DFT results

Calculations on CaPtAs (space group P$\bar{6}$m2) with r2SCAN meta-GGA yield a volume of 21.5 Å³ per atom.
Calculations on Pt9Li2Ag (space group P-3m1) with vdW-DF3-opt1 yield a volume of 14.7 Å³ per atom.
When La2Ni7 (P63/mmc) is measured, the volume is 15.21 Å³/atom (diffraction). With MACE-MPA-0 (machine-learned potential), we obtain for Gd2Co7-type La$_2$Ni$_7$ a volume of 15.1 Å³ per atom.
Calculations on Cr$_6$AlGe (space group Pm$\bar{3}$) with SevenNet-0 (machine-learned potential) yield a volume of 12.2 Å³ per atom.
With DFT (PBEsol), we obtain for Cr$_3$Pt$_3$Au$_2$ (space group Cmmm) (remark: not the ground state) a volume of 15.0 Å³ per atom.
With PBEsol+D3(BJ), we obtain for AgCuAlGaSe$_4$ (space group Pm) a volume of 22.6 Å³ per atom.
Calculations on Rb$_2$Pd$_3$S$_4$ (space group Fddd) with MACE-MPA-0 (machine-learned potential) yield a volume of 26.2 Å³ per atom.
Calculations on MgZn$_2$Al$_2$ (space group I4/mmm) with PET-MAD-S 1.6 (machine-learned potential) yield a volume of 17.5 Å³ per atom.
Calculations on LiBaBiI3Cl3 (space group P1) with DFT (PBEsol) yield a volume of 34.0 Å³ per atom.
With r2SCAN meta-GGA, we obtain for SrPdAs (space group Cmcm) a volume of 23.7 Å³ per atom.
With SevenNet-0 (machine-learned potential), we obtain for Zr$_2$MoGe$_2$ (space group P4/mbm) a volume of 18.1 Å³ per atom.
Calculations on Ir2PtNiAl4 (space group P4mm) with MACE-MPA-0 (machine-learned potential) yield a volume of 13.5 Å³ per atom.
Calculations on Pb$_7$Ga$_2$ (space group P$\bar{3}$1m) with r2SCAN meta-GGA yield a volume of 28.9 Å³ per atom.
Calculations on Pb$_4$CdS$_5$ (space group I4) with DFT (PBEsol) yield a volume of 24.6 Å³ per atom.
With PET-OMat-S (machine-learned potential), we obtain for PbCdSn2Te4 (space group Imma) a volume of 32.5 Å³ per atom.
Calculations on Pd$_2$CuAgBr$_{12}$ (space group C2/m) with DFT-LDA yield a volume of 24.6 Å³ per atom.
Calculations on Sc$_2$CoSi$_2$ (space group P4/mbm) with r2SCAN meta-GGA yield a volume of 15.8 Å³ per atom.
When AuCu (P4/mmm) is measured, the volume is 14.39 Å³/atom (diffraction). Calculations on L10 AuCu with r2SCAN meta-GGA yield a volume of 14.5 Å³ per atom.
Calculations on YNp$_3$H$_8$ (space group Pm$\bar{3}$m) with DFT-LDA yield a volume of 11.1 Å³ per atom.
With r²SCAN+D3(BJ)-ATM, we obtain for InGa$_3$PAs$_3$ (space group P1) a volume of 23.2 Å³ per atom.
With r2SCAN meta-GGA, we obtain for WCoNi2Si5 (space group P3m1) a volume of 13.3 Å³ per atom.
Calculations on Rb$_2$Al$_2$As$_2$O (space group P$\bar{1}$) with r2SCAN meta-GGA yield a volume of 24.2 Å³ per atom.
Calculations on Ag7In2Sn (space group Cm) with GAM yield a volume of 20.5 Å³ per atom.
Calculations on Sc4ZrTaCo6 (space group I4/mmm) with r²SCAN+rVV10 yield a volume of 15.4 Å³ per atom.